At the DFT (PBE) level, CsCu2Br3 (space group Cmcm) (-3.6% biaxial strain in the (001) plane, other dimensions held) shows an elastic strain energy of 6.206 meV/atom and a ⟨σ_∥⟩ (tension positive) of -0.929 GPa.

According to DFT (PBE), VMn₂Al (space group Pm3̄m) (remark: doubtful) has a heat of formation of -0.3 eV/atom.

At the PET-OMat-S (machine-learned potential) level, magnesium germanium nitride (MgGeN₂) (space group R3m) ((0001) biaxial strain, ε = +1.5%) shows a volume of 13 A^3/atom.

According to PBE+D3(BJ), Zn₅SSe₂Te₂ (space group R3m) (-1.2% strain applied along the [112̄0] axis) (remark: doubtful: the gap is so narrow that the bands may be inverted) has a m_h* (harmonic average over directions) of 0.177 mₑ.

According to PET-OMAD-S (machine-learned potential), PtNi3Si4 (space group R3) (-4.5% biaxial strain in the (0001) plane) has an elastic strain energy of 23.48 meV/atom and a ⟨σ_∥⟩ (tension positive) of -6.429 GPa.

According to DFT (PBE), GaInAlN₃ (space group P3m1) has a m_h* (harmonic average over directions) of 0.708 mₑ.

At the AM05 level, VAlO₃ (space group R32) ((0001) biaxial strain, ε = +0.5%) (remark: doubtful: the average over energy may be far from the value at the Fermi level itself, and can even change the other way) shows a D(E) averaged from about 0.2 eV below to about 0.2 eV above E_F of 0.487 states/eV per atom.

At the vdW-DF-cx level, Li₂TlSe₂ (space group I4/mmm) shows a D(E) averaged from about 0.2 eV below to about 0.2 eV above E_F of 0.522 states/eV per atom.

At the GFN1-xTB (tight binding) level, Mo3WS8 (space group P-6m2) (remark: doubtful: it relaxed to a cell whose proportions differ from the given one's by over 8%) shows a volume of 18 A^3/atom.

According to DFT (PBE), NbV₃O₈ (space group Cmmm) (shear strain of +6.75% between the [001] and [100] directions) has an avg. NN distance r_NN of 1.937 angstrom, a smallest first-neighbour distance of vanadium of 1.893 angstrom and a distance from V to its farthest first-shell neighbor of 2.049 angstrom.

At the r2SCAN+D4 level, Li3AsO4 (space group Pmn21) (+0.5% biaxial strain in the (001) plane) shows a CBM effective mass of 0.60 mₑ.

According to DFT (PBEsol), TaNbSb₂O₁₀ (space group Pm) ((001) biaxial strain, ε = -1.2%) has a distance from Nb to its farthest first-shell neighbor of 2.193 angstrom and a strain component in the direction normal to (001) of 0.575 %.

At the DFT (PBEsol) level, ScCu₂InO₄ (space group C2/m) (remark: doubtful) shows a mean electronic dielectric constant ε_∞ of 5.712 and a static refractive index n(0) averaged over directions of 2.390.

At the DFT (LDA) level, Cd₃SeTe₂ (space group Imm2) (shear strain of +3.6% between the [010] and [100] directions) shows a m_h* (harmonic average over directions) of 0.127 mₑ, an elastic strain energy of 1.063 meV/atom and a τ_shear of 0.304 GPa.

According to PBE+D3(BJ), AlB₂N₃ (space group Imm2) has a m_h* (harmonic average over directions) of 0.751 mₑ.

At the PET-OMAD-S (machine-learned potential) level, rock salt aluminium arsenide (remark: without LO-TO splitting) shows a highest-frequency Γ mode without LO–TO splitting of 181 cm^-1. When AlAs (zinc blende, F-43m) is measured, the highest zone-centre phonon is 363 cm⁻¹ (Raman).

At the DFT (r2SCAN) level, Ta₂WMoP₄ (space group Pmm2) shows a volume of 15 A^3/atom.

At the HSE06@PBE level, SnGe₄SiN₈ (space group C2/m) (+2.4% (010) biaxial strain, out-of-plane dimension fixed) shows a calculated direct gap E_g,dir of 1.710 eV.

According to DFT (PBE), Mn₄CdO₈ (space group C2/m) has a volume of 13 A^3/atom.

According to DFT (PBE), Co₄SnP (space group P6̄m2) (under 16 GPa) has a unit-cell edge length a of 3.972 angstrom, a unit-cell edge length c of 4.964 angstrom, a ρ of 9.439 g cm⁻³, an avg. NN distance r_NN of 2.315 angstrom, a smallest first-neighbour distance of tin of 2.293 angstrom and a distance from Sn to its farthest first-shell neighbor of 2.637 angstrom.

According to PET-OMat-S (machine-learned potential), PbSi₃C₂Ge₂ (space group P3m1) has a volume of 18 A^3/atom.

According to PBE+D3(BJ), Hf₃TiTe₈ (space group P2/m) ((001) biaxial strain, ε = +0.75%) has a distance from Ti to its farthest first-shell neighbor of 2.793 angstrom and a strain component in the direction normal to (001) of -0.328 %.

At the DFT (PBE) level, Cr₂MoCN₂ (space group Amm2) (under 6 GPa) shows a volume of 9 A^3/atom.

At the DFT (PBE) level, Ga7P6As (space group R3m) shows a unit-cell edge length a of 3.916 angstrom, a unit-cell edge length c of 67.14 angstrom, a ρ of 4.183 g cm⁻³, an avg. NN distance r_NN of 2.388 angstrom, a smallest first-neighbour distance of phosphorus of 2.379 angstrom and a distance from P to its farthest first-shell neighbor of 2.393 angstrom.

At the GFN1-xTB (tight binding) level, Si₂CN₄ (space group Aea2) ((001) biaxial strain, ε = -2.4%) shows an elastic strain energy of 16.37 meV/atom and a ⟨σ_∥⟩ (tension positive) of -7.508 GPa.

According to HSEsol, BiFeO3 (space group R3c) (-1% biaxial strain in the (10-10) plane) has a magnetic moment of 1.0 μ_B/atom. When BiFeO3 (perovskite) is measured, the saturation moment per atom is 0.01 μB (in a saturating field, 5 K, weak ferromagnetism of canted antiferromagnet, epitaxial film, SQUID magnetometry).

At the DFT (PBE) level, c-boron nitride (remark: without LO-TO splitting) shows a highest-frequency Γ mode without LO–TO splitting of 1029 cm^-1. When it is measured, the highest zone-centre phonon is 1054 cm⁻¹.

According to hybrid DFT (HSE06), MoTiTe₄ (space group P4/mmm) (+1.5% (001) biaxial strain, out-of-plane dimension fixed) has a calculated bandgap energy of 0.0 eV.

According to PET-MAD-S 1.6 (machine-learned potential), W₂MoSi₆ (space group C222) ((100) biaxial strain, ε = -1.6%) has a volume of 13 A^3/atom.

At the DFT (r2SCAN) level, Ag₃CuNi₂Sn₂ (space group Pm) (+1% strain applied along the [001] axis) shows a distance from Cu to its farthest first-shell neighbor of 2.917 angstrom and an average transverse strain of -0.384 %.

At the PET-OMat-S (machine-learned potential) level, MnCoPd3Ni3 (space group P-4m2) shows a K_0 of 155 GPa.

According to MACE-MPA-0 (machine-learned potential), Ga2AlP3 (space group I-4m2) (-1.5% biaxial strain in the (001) plane) (remark: without LO-TO splitting) has a highest-frequency Γ mode without LO–TO splitting of 441 cm^-1.